[GLLB-SC] monoclinic HfO2 (P21/c), at 5 GPa (remark: doubtful): harmonic average of the effective mass of holes over crystal directions = 2.005 m0
[GGA-PBE] CoAl (C2/m), -1% biaxial strain in the (010) plane: calculated VBM–CBM gap = 0.00 eV; vs measured: unstrained CoAl (Pm-3m): band gap = 0 eV (metallic, no gap)
[MACE-MPA-0+D3(BJ) (machine-learned potential)] GaSe, sheet, -1.2% biaxial strain in its plane: lowest optical-branch frequency at the BZ center (negative for an imaginary mode) = 58.48 1/cm
[BLYP] IrMn (Pm-3m), on the lattice of IrAl: calculated VBM–CBM gap = 0.00 eV
[WC] ZrTi3O8 (Immm), +1% biaxial strain in the (001) plane: calculated lowest direct bandgap = 2.058 eV
[GGA-PBEsol] Li2YInO4 (I-4m2): static relative permittivity = 37.7
[GGA-PBEsol] tetragonal WSi2 (I4/mmm): mass density = 9.944 g/cc, nearest-neighbor distance averaged over all atoms = 2.594 angstrom, a = 3.202 angstrom, unit cell dimension c = 7.816 angstrom, average nearest-neighbor distance at the 12-coordinate W site = 2.708 angstrom; vs measured: density = 9.75 g/cm³ (MoSi2 type (C11b), X-ray density), a = 3.211, c = 7.868 Å (C11)
[r²SCAN] TiNb2MoN4 (P3m1), +1% biaxial strain in the (11-20) plane: calculated VBM–CBM gap = 0.00 eV
[GGA-PBE] RbYS2 (R-3m), +1% biaxial strain in the (11-20) plane: lowest optical-branch frequency at the BZ center (negative for an imaginary mode) = 68.10 1/cm
[GGA-PBEsol] Sr2TiSnO6 (I4/m), -0.8% uniaxial strain along [001]: ΔE vs. the undeformed cell = 0.686 meV/atom, σ (uniaxial, tension positive) = -2.082 GPa
[GGA-PBEsol] wurtzite AlP (P63mc), at 1 GPa: a = 3.847 angstrom, unit cell dimension c = 6.316 angstrom, mass density = 2.378 g/cc, nearest-neighbor distance averaged over all atoms = 2.358 angstrom, minimum first-shell distance around Al = 2.358 angstrom, maximum distance from Al to its first-shell neighbors = 2.367 angstrom; vs measured: AlP (cubic, F-43m) at ambient pressure: density = 2.4 g/cm³ (300 K)
[PET-OMat-S (machine-learned potential)] PdCu2AuSn2 (I4mm): bulk modulus B0 = 93 GPa
[PET-OMAD-S (machine-learned potential)] Be (P63/mmc), at 16 GPa: V/N = 7.0 Å^3/atom; vs measured: Be (P63/mmc) at ambient pressure: volume = 8.11 Å³/atom (diffraction)
[r²SCAN] Cs2CuAlBr6 (Fm-3m): V/N = 29.4 Å^3/atom
[PET-OMAD-S (machine-learned potential)] SnSi7C8 (R3m): E_form = -0.07 eV per atom
[LDA] BiInAsSb (R3m): density of states N(E) averaged over approximately EF ± 0.2 eV = 0.577 states/eV per atom
[optB88-vdW] YSe (Fm-3m), on the lattice of YS: density of states N(E) averaged over approximately EF ± 0.2 eV = 0.427 states/eV per atom, average vF = 9.604 10⁵ m/s
[rev-vdW-DF2] hexagonal GeSb4Te7 (P-3m1), +2.4% biaxial strain in the (0001) plane (remark: doubtful: the gap is so narrow that the bands may be crossed or inverted): calculated lowest direct bandgap = 0.069 eV
[GGA-PBEsol] CeO2 (I41/amd): calculated VBM–CBM gap = 1.76 eV; vs measured: CeO2 (Fm-3m): band gap = 3.2 eV (approximate value)
[GFN1-xTB (tight binding)] Si3GeSn2 (Imm2), +2% biaxial strain in the (001) plane: ΔE vs. the undeformed cell = 5.231 meV/atom, mean in-plane stress (negative in compression) = 1.683 GPa
[GGA-PBE] rhombohedral perovskite HgTiO3 (R-3c): me* = 0.43 m0
[PET-MAD-S 1.6 (machine-learned potential)] IrPt3Ge2Si2 (Pm): V/N = 15.7 Å^3/atom
[GGA-PBE] RuOCl2, free-standing 2D crystal: density of states N(E) averaged over approximately EF ± 0.2 eV = 0.256 states/eV per atom
[LDA] NaBiO3 (R3c), started as Cc: V/N = 13.0 Å^3/atom; vs measured: NaBiO3 (R-3): volume = 14.30 Å³/atom (diffraction)
[GGA-PBE] Ho3Ni6Al2 (Im-3m): a = 8.869 angstrom; vs measured: a = 8.888 Å (diffraction)
[HSE] TiWO5 (I4mm): calculated lowest direct bandgap = 1.994 eV
[r²SCAN] Fe3Co10Pt (P3m1): density of states N(E) averaged over approximately EF ± 0.4 eV = 0.854 states/eV per atom, spin polarization P close to the Fermi level = -69.56 %, maximum site-projected spin moment = 2.796 Bohr magnetons
[GGA-PBE] Co (Fm-3m): V/N = 10.8 Å^3/atom; vs measured: volume = 11.17 Å³/atom (diffraction)
[GGA-PBE] CoPtPdNi (Cmmm), +1.5% uniaxial strain along [001]: maximum distance from Pd to its first-shell neighbors = 2.803 angstrom, average Poisson strain = -0.453 %
[rVV10] NaMgGa8 (C2/m) (remark: doubtful): density of states N(E) averaged over approximately EF ± 0.2 eV = 0.265 states/eV per atom
[r²SCAN] ZrMo3Te8 (Pm): density of states N(E) averaged over approximately EF ± 0.4 eV = 0.477 states/eV per atom
[GGA-PBEsol] TiS2, free-standing 2D crystal: lowest optical-branch frequency at the BZ center (negative for an imaginary mode) = 153.6 1/cm